{"compound": "GeSiPAs", "space_group": "R3m", "method": "DFT (LDA)", "volume per atom [Å³ per atom]": 20}
{"compound": "MoZrN2", "space_group": "P-6m2", "method": "DFT-PBE", "volume per atom [Å³ per atom]": 11}
{"compound": "Ga2Al2SnO8", "space_group": "C2/m", "system": "+2% isotropic strain within the (100) plane", "method": "DFT-PBEsol", "volume per atom [Å³ per atom]": 11}
{"compound": "HfZrF8", "space_group": "C222", "method": "DFT (LDA)", "volume per atom [Å³ per atom]": 11}
{"compound": "BaSrTa2O6", "space_group": "P4/mmm", "method": "MACE-MPA-0 (machine-learned potential)", "volume per atom [Å³ per atom]": 14}
{"compound": "BaSrZr2O6", "space_group": "Cmcm", "method": "MACE-MPA-0 (machine-learned potential)", "volume per atom [Å³ per atom]": 15}
{"compound": "YSc4In2N7", "space_group": "Cm", "system": "+3.6% [010] uniaxial strain", "method": "MACE-MPA-0+D3(BJ) (machine-learned potential)", "volume per atom [Å³ per atom]": 12}
{"compound": "Ba3LaBi2", "space_group": "Immm", "method": "DFT-PBEsol", "volume per atom [Å³ per atom]": 40}
{"compound": "Mg3SSeTe", "space_group": "P3m1", "method": "DFT-PBE", "volume per atom [Å³ per atom]": 28}
{"compound": "Pt2NiCu9", "space_group": "P4/mmm", "method": "PW91", "volume per atom [Å³ per atom]": 12}
{"compound": "Li2AuNbO4", "space_group": "P-6m2", "method": "MACE-MPA-0 (machine-learned potential)", "volume per atom [Å³ per atom]": 14}
{"compound": "sphalerite zinc telluride", "system": "+3.6% isotropic strain within the (001) plane", "method": "PET-OMAD-S (machine-learned potential)", "volume per atom [Å³ per atom]": 29, "observed": "unstrained ZnTe (F-43m): volume 28.22 Å³/atom (diffraction)"}
{"compound": "ScCuCo2S4", "space_group": "P4/mmm", "method": "SCAN", "remark": "doubtful", "volume per atom [Å³ per atom]": 16}
{"compound": "Cs3LuBr6", "space_group": "Fm-3m", "system": "pressurized to 0.5 GPa", "method": "DFT-r2SCAN", "volume per atom [Å³ per atom]": 44}
{"compound": "SnSi5", "space_group": "P3m1", "method": "PET-OMat-S (machine-learned potential)", "volume per atom [Å³ per atom]": 23}
{"compound": "Sn5Ge11", "space_group": "P3m1", "system": "pressurized to 3 GPa", "method": "GFN1-xTB (tight binding)", "volume per atom [Å³ per atom]": 26}
{"compound": "HgMn5O8", "space_group": "F-43m", "method": "PBE+U", "volume per atom [Å³ per atom]": 12}
{"compound": "cubic perovskite CsCdBr3", "space_group": "Pm-3m", "method": "DFT-PBEsol", "volume per atom [Å³ per atom]": 33, "observed": "volume 30.28 Å³/atom (diffraction)"}
{"compound": "LaTi2NbO7", "space_group": "Cmcm", "method": "MACE-MPA-0 (machine-learned potential)", "volume per atom [Å³ per atom]": 13}
{"compound": "SnGe", "space_group": "P6_3mc", "system": "-1.2% [0001] uniaxial strain", "method": "GFN1-xTB (tight binding)", "volume per atom [Å³ per atom]": 28}
{"compound": "Li7TaS6", "space_group": "R3", "method": "MACE-MPA-0 (machine-learned potential)", "volume per atom [Å³ per atom]": 18}
{"compound": "ThCr2Si2-type SrPd2Sb2", "system": "-0.75% isotropic strain within the (001) plane", "method": "DFT-PBE", "volume per atom [Å³ per atom]": 24}
{"compound": "Co3NiSi8", "space_group": "Pmmm", "system": "+2% [001] uniaxial strain", "method": "SevenNet-l3i5 (machine-learned potential)", "volume per atom [Å³ per atom]": 13}
{"compound": "Ag3CuAl8", "space_group": "C222", "method": "PBE+D3(BJ)", "volume per atom [Å³ per atom]": 16}
{"compound": "MgSnN2", "space_group": "R3m", "system": "+1% biaxial strain in the (11-20) plane", "method": "DFT-PBEsol", "volume per atom [Å³ per atom]": 14}
{"compound": "rutile SnO2", "space_group": "P42/mnm", "method": "MACE-MPA-0+D3(BJ) (machine-learned potential)", "volume per atom [Å³ per atom]": 12, "observed": "volume 11.92 Å³/atom (diffraction)"}
{"compound": "TaMoSSe3", "space_group": "P3m1", "method": "rev-vdW-DF2", "volume per atom [Å³ per atom]": 21}
{"compound": "Al2SbAs", "space_group": "P-4m2", "method": "DFT-r2SCAN", "volume per atom [Å³ per atom]": 26}
{"compound": "wurtzite gallium monoarsenide", "method": "DFT-PBEsol", "volume per atom [Å³ per atom]": 23, "observed": "GaAs (F-43m): volume 22.59 Å³/atom (diffraction)"}
{"compound": "molybdenum mononitride", "space_group": "I4/mmm", "method": "optB88-vdW", "volume per atom [Å³ per atom]": 12, "observed": "MoN (P63mc): volume 10.01 Å³/atom (diffraction)"}
{"compound": "CrF2", "space_group": "P21/c", "system": "-1.2% biaxial strain in the (100) plane", "method": "r²SCAN+rVV10", "volume per atom [Å³ per atom]": 13, "observed": "unstrained CrF2 (P21/c): volume 12.96 Å³/atom (diffraction)"}
{"compound": "Fe3Ni2", "space_group": "P4/mmm", "system": "-1% isotropic strain within the (001) plane", "method": "PET-OMat-S (machine-learned potential)", "volume per atom [Å³ per atom]": 11}